Computed values

According to DFT-r2SCAN, a (001)-oriented surface of NaO3Br (space group P213) (6.7 Å thin film) (remark: doubtful) has a mean distance to the nearest neighbour of 1.800 Å and a shortest distance between two atoms of 1.645 Å.
At the DFT-PBEsol level, the (11-20) surface of MnTe (space group P63/mmc) (8.3 Å film) (remark: not the ground state) shows a density of states within about 0.4 eV of the Fermi level of 0.914 states/eV per atom, a spin polarisation near the Fermi level of -17.43 % and a largest spin moment on one atom of 3.672 μB.
According to MACE-MPA-0 (machine-learned potential), a (100)-oriented surface of anatase HfO2 (7.9 Å thin film) has a surface energy of 0.96 J/m².
Experiment gives CoCl2 (R-3m) a band gap of 3.9 eV (film, 1 layer, scanning tunnelling spectroscopy at low temperature). According to DFT-HSE06, a free-standing 2D crystal of CdCl2-type CoCl2 (space group R-3m) (2-layer stack) (remark: doubtful: the differences between the cells may be largely numerical noise or rounding) has a calculated band gap of 3.99 eV.
According to DFT-PBEsol, Ti substituting for Ta in Ta2O5 (space group Pbam) (1-in-8 replacement) (remark: doubtful) has a net spin moment of the cell of 0.996 μB and a largest spin moment on one atom of 0.234 μB.
According to DFT-PBEsol, a (001)-oriented surface of HfTa2Si6 (space group C222) (13.3 Å thin film) has a surface energy of 2.60 J/m².
At the DFT-r2SCAN level, a (11-20)-oriented surface of Mg3SSeTe (space group P3m1) (8.5 Å thin film) shows an ionization potential of 6.01 eV.
At the PET-OMAD-S (machine-learned potential) level, a (0001)-oriented surface of lonsdaleite-type Sn (hydrogen-terminated film, 15.1 Å thick) shows a surface energy relative to the bulk and H2 molecules of 0.412 J/m².
In the lab, LaCl3 (P63/m) shows a = 7.483, c = 4.364 Å (hexagonal). According to DFT-PBE, hexagonal LaCl3 (space group P63/m) has a lattice constant a of 7.592 Å and a lattice constant c of 4.372 Å.
According to DFT-HSE06, a (11-20)-oriented surface of InScO3 (space group R3c) (8.2 Å thin film) has a calculated smallest direct gap of 3.307 eV.
At the DFT-PBEsol level, AgAuCu2Al8 (space group C222) shows a density of 5.602 g/cm³, a mean distance to the nearest neighbour of 2.577 Å, a lattice constant a of 5.132 Å, a lattice constant b of 8.601 Å, a lattice constant c of 8.701 Å and a mean distance from Au to its 10 nearest neighbours of 2.692 Å.
At the DFT-PBE level, the (010) surface of CoAgCu (space group P21/m) (4.0 Å film) shows a work function of 4.31 eV.